Simulation summary

Crystal & Symmetry & Case & Method & Result & measured \\
\hline
Ge2VBiS5 & P3m1 & - & HSEsol & magnetization M 0.22 Bohr magnetons per atom & - \\
CsBr & Pm$\bar{3}$m & on the lattice of CsCl & DFT-PBEsol & average high-frequency dielectric constant 3.501; directionally averaged long-wavelength refractive index 1.871; extraordinary minus ordinary refractive index 0.000 & unstrained CsBr (Pm-3m): electronic permittivity = 2.83 (low temperature), refractive index = 1.6779 (at 1000 nm, 293 K) \\